TbAl3B4O12 (R32): calculated and measured properties

Lattice constant c
- calculated, GGA-PBEsol: 7.221 Å
- experiment: 7.259 Å (single crystal, 100 K, single-crystal X-ray diffraction)
- experiment: 7.254 Å (huntite)

Volume
- calculated, GGA-PBE: 9.28 Å³/atom
- calculated, r²SCAN: 9.01 Å³/atom
- experiment: 9.06 Å³/atom (100 K, diffraction)

Lattice constant a
- calculated, GGA-PBEsol: 9.316 Å
- experiment: 9.297 Å (huntite)
- experiment: 9.299 Å (single crystal, 100 K, single-crystal X-ray diffraction)